Calculated properties

When Fe0.2Ni0.8 (alloy, Fm-3m) is measured, the saturation moment per atom is 1.06 μB (magnetization below 5 K). FeNi4 (C2/m) was studied in DFT-PBEsol, where its magnetization M equals 1.0 μB per atom. Within PBEsol+SOC, zircon-type PrCrO4(110) (5.1 Å film) is found to have a magnetization M of 0.5 μB per atom. Within DFT-r2SCAN, U2SiGeO8 (I-4) is found to have a magnetization M of 0.3 μB per atom. A slab model of the (100) surface of CePd2Si2 (about 8 Å thick, with La for the outermost Ce) was studied in DFT-HSE06, where its magnetization M equals 0.1 μB per atom. A free-standing 2D crystal of InSnCrF6 (P3) (2 layers) was studied in HSEsol, where its magnetization M equals 0.3 μB per atom. V3Fe2 (P4/mmm) was studied in DFT (LDA), where its magnetization M equals 0.2 μB per atom. The (10-10) surface of CsVMo2O8 (P-3m1) (14.7 Å film) was studied in DFT-r2SCAN, where its magnetization M equals 0.2 μB per atom. Within DFT-r2SCAN, the (100) surface of CoAgAl (I4mm) (8.7 Å film) is found to have a magnetization M of 0.4 μB per atom. Within DFT-PBEsol, RuNi3Cu2(11-20) (P3m1) (6.3 Å film) is found to have a magnetization M of 0.4 μB per atom. Fe5Ga3 (Cmmm) was studied in BEEF-vdW, where its magnetization M equals 1.3 μB per atom. Within DFT-r2SCAN, a slab model of the (100) surface of LuFe4Ge2 (about 10 Å thick, with Sn for the outermost Ge) is found to have a magnetization M of 1.2 μB per atom. Within DFT-PBEsol, FePt2Ni2(11-20) (R3m) (8.0 Å film) is found to have a magnetization M of 1.0 μB per atom. Within DFT-r2SCAN, Ta2MoCo9(0001) (P-3m1) (6.2 Å film) is found to have a magnetization M of 0.7 μB per atom. CrIrCo2(001) (Cmcm) (6.0 Å film) was studied in DFT-PBEsol (remark: doubtful), where its magnetization M equals 0.3 μB per atom. Co4Ni(110) (I4/m) (7.7 Å film) was studied in DFT-PBEsol, where its magnetization M equals 1.5 μB per atom. Experimentally, MnPt0.5Ir0.5Sn (alloy, cubic half-Heusler, F-43m) has a saturation moment per atom of 0.9267 μB (5 K, SQUID-VSM isothermal magnetisation). Within TM, Mn2IrPtSn2 (P-4m2) (remark: doubtful) is found to have a magnetization M of 1.2 μB per atom. Ti2Pt3Zn(100) (C2/m) (12.3 Å film) was studied in HSE12, where its magnetization M equals 0.1 μB per atom. Within DFT-PBEsol, elpasolite Cs2NaFeCl6(110) (7.3 Å film) is found to have a magnetization M of 0.5 μB per atom. Ru2Co3Ni2(11-20) (R3m) (3.8 Å film) was studied in DFT-PBEsol, where its magnetization M equals 1.0 μB per atom. Co5PdCu2O2 (I4/mmm) was studied in DFT-r2SCAN, where its magnetization M equals 0.8 μB per atom. Within DFT (LDA), a free-standing 2D crystal of VSe2 (P-6m2) (1 layer) is found to have a magnetization M of 0.3 μB per atom. Within DFT-r2SCAN, UCuSb2(100) (P4/nmm) (6.4 Å film) is found to have a magnetization M of 0.7 μB per atom. Within HSE06+D3(BJ), Nb3ReSe8 (Cm) is found to have a magnetization M of 0.2 μB per atom. Within DFT-PBEsol, CoCu (R-3m) is found to have a magnetization M of 0.8 μB per atom.